{"compound": "CrSnO2", "space_group": "P6_3/mmc", "system": "(11-20)-plane biaxial strain: -0.75%", "method": "DFT-LDA", "remark": "doubtful: the average over energy may be far from the value at the Fermi level itself, and can even change the other way", "density of states within about 0.2 eV of the Fermi level [states/eV per atom]": 0.131, "spin polarisation near the Fermi level [%]": 23.62}
{"compound": "SrCaO4", "space_group": "C2", "system": "+1.5% biaxial strain in the (001) plane", "method": "DFT (PBEsol)", "volume [Å³ per atom]": 13.9}
{"compound": "Ta2CuAl5", "space_group": "P4/mmm", "method": "r2SCAN meta-GGA", "formation energy [eV per atom]": -0.23}
{"compound": "Ag2Au2Al", "space_group": "C2/m", "method": "DFT (PBEsol)", "formation energy [eV per atom]": -0.20}
{"compound": "VF5", "space_group": "P4/n", "system": "P = 6 GPa", "method": "r²SCAN+D3(BJ)", "lowest optical phonon at the zone centre (negative if imaginary) [cm⁻¹]": 120.5}
{"compound": "LuScSe2BrCl", "space_group": "Pmm2", "method": "SevenNet-l3i5+D3(BJ) (machine-learned potential)", "lowest optical phonon at the zone centre (negative if imaginary) [cm⁻¹]": 51.61}
{"compound": "TlCoCl3", "space_group": "P6_3/mmc", "system": "(10-10)-plane biaxial strain: -1.6%", "method": "DFT (PBEsol)", "lattice constant c [Å]": 5.601, "density [g/cm³]": 5.535, "mean distance to the nearest neighbour [Å]": 2.561, "shortest distance from Co to its first shell of neighbours [Å]": 2.364, "longest distance from Co to its first shell of neighbours [Å]": 2.380, "strain normal to the (10-10) plane [%]": 1.246, "observed": "unstrained TlCoCl3 (P63/mmc): a = 6.907, c = 5.981 Å (X-ray powder photographs)"}
{"compound": "ordered Sc0.75In0.25N", "space_group": "P4/mmm", "system": "under uniaxial strain of +1% in the [001] direction", "method": "HSE06 hybrid DFT", "calculated smallest direct gap [eV]": 1.398}
{"compound": "Zr2Al", "space_group": "I4/mcm", "system": "under uniaxial strain of +4.5% in the [100] direction", "method": "MACE-MPA-0 (machine-learned potential)", "remark": "without LO-TO splitting", "highest zone-center phonon [cm⁻¹]": 243}
{"compound": "AlB2P3", "space_group": "P3m1", "method": "r2SCAN meta-GGA", "remark": "without LO-TO splitting", "highest zone-center phonon [cm⁻¹]": 762}
{"compound": "ScRhGa5", "space_group": "P4/mmm", "method": "DFT (PBEsol)", "volume [Å³ per atom]": 16.5}
{"compound": "InAl2N3", "space_group": "I-4m2", "method": "r2SCAN meta-GGA", "remark": "without LO-TO splitting", "highest zone-center phonon [cm⁻¹]": 739}
{"compound": "TaVN", "space_group": "P31m", "method": "r2SCAN meta-GGA", "density of states within about 0.2 eV of the Fermi level [states/eV per atom]": 0.396}
{"compound": "Ir4Pd2In5Ga", "space_group": "I4/mmm", "method": "r2SCAN meta-GGA", "formation energy [eV per atom]": -0.32}
{"compound": "WMoN", "space_group": "P4/nmm", "system": "fixed VMoN cell", "method": "PBEsol+DMFT", "largest lasting moment of a d shell in the paramagnet [μB]": 0.016, "largest instantaneous moment of a d shell [μB]": 1.699, "mass enhancement of the quasiparticles": 1.050}
{"compound": "InBPSb", "space_group": "R3m", "system": "under uniaxial strain of -1.5% in the [0001] direction", "method": "PBEsol on HSE06 bands + SOC", "remark": "doubtful", "hole mobility at 300 K (along the stress) [cm²/(V s)]": 400.2}
{"compound": "alpha-PbO2-type SnO2", "space_group": "Pbcn", "method": "vdW-DF3-opt2", "volume [Å³ per atom]": 12.1, "observed": "SnO2 (P42/mnm): volume = 11.97 Å³/atom (diffraction)"}
{"compound": "Ag2TeI6", "space_group": "R-3", "method": "rVV10", "calculated band gap [eV]": 1.14}
{"compound": "In5AlSb6", "space_group": "P3m1", "method": "HSE06 hybrid DFT", "formation energy [eV per atom]": -0.22}
{"compound": "Sn3TeSe8", "space_group": "R-3m", "system": "under +0.75% shear between [11-20] and [0001]", "method": "r²SCAN+D3(BJ)", "remark": "doubtful: the gap is so narrow that the bands may be crossed or inverted", "calculated band gap [eV]": 0.02}
{"compound": "ordered Sn0.375Ge0.375Si0.25", "space_group": "P3m1", "method": "DFT-LDA", "density of states within about 0.2 eV of the Fermi level [states/eV per atom]": 0.056, "shear modulus (Hill average) [GPa]": 41.45, "Young's modulus (Hill average) [GPa]": 102.2, "elastic constant C11 [GPa]": 122.5, "elastic constant C12 [GPa]": 40.06, "elastic constant C13 [GPa]": 26.40}
{"compound": "Y3Lu3Ru4In2", "space_group": "I4/mmm", "method": "r2SCAN meta-GGA", "formation energy [eV per atom]": -0.52}
{"compound": "Ba5SrB2P2O6", "space_group": "P-6m2", "method": "DFT (PBEsol)", "formation energy [eV per atom]": -2.33}
{"compound": "AuInSn2", "space_group": "P4/mmm", "method": "PET-OMat-S (machine-learned potential)", "volume [Å³ per atom]": 25.1}
{"compound": "AuAlSe2", "space_group": "R-3m", "method": "PET-OMat-S+D3(BJ) (machine-learned potential)", "volume [Å³ per atom]": 22.5}
{"compound": "ScTaGa", "space_group": "P4/nmm", "method": "DFT (PBEsol)", "bulk modulus [GPa]": 113}
{"compound": "CsOsF6", "space_group": "R-3m", "method": "vdW-DF-C09", "formation energy [eV per atom]": -2.37}
{"compound": "CoTeI", "space_group": "Pmmn", "system": "P = 1 GPa", "method": "vdW-DF2", "density of states within about 0.2 eV of the Fermi level [states/eV per atom]": 0.600}
{"compound": "CuSnSb", "space_group": "P3m1", "method": "HSE06 hybrid DFT", "remark": "doubtful: it relaxed to a cell whose proportions differ from the given one's by over 8%", "formation energy [eV per atom]": 0.09}
{"compound": "NbOsAs", "space_group": "F-43m", "method": "MS2", "volume [Å³ per atom]": 17.5}
{"compound": "CoTe5", "space_group": "P2/m", "system": "P = 2 GPa", "method": "r2SCAN meta-GGA", "remark": "without LO-TO splitting", "highest zone-center phonon [cm⁻¹]": 219}
{"compound": "ordered Sn0.4Ge0.2Si0.4", "space_group": "R-3m", "system": "(0001)-plane biaxial strain: -1.6%", "method": "HSE06 hybrid DFT", "energy relative to the unstrained cell [meV/atom]": 6.343, "mean in-plane stress, positive in tension [GPa]": -2.342}